PtCOCl2 (P42/m): theory against experiment

Volume. Experiment gives 22.04 Å³/atom (diffraction). Calculations give 21.65 Å³/atom with r2SCAN+D4 and 20.8 Å³/atom with r2SCAN+rVV10.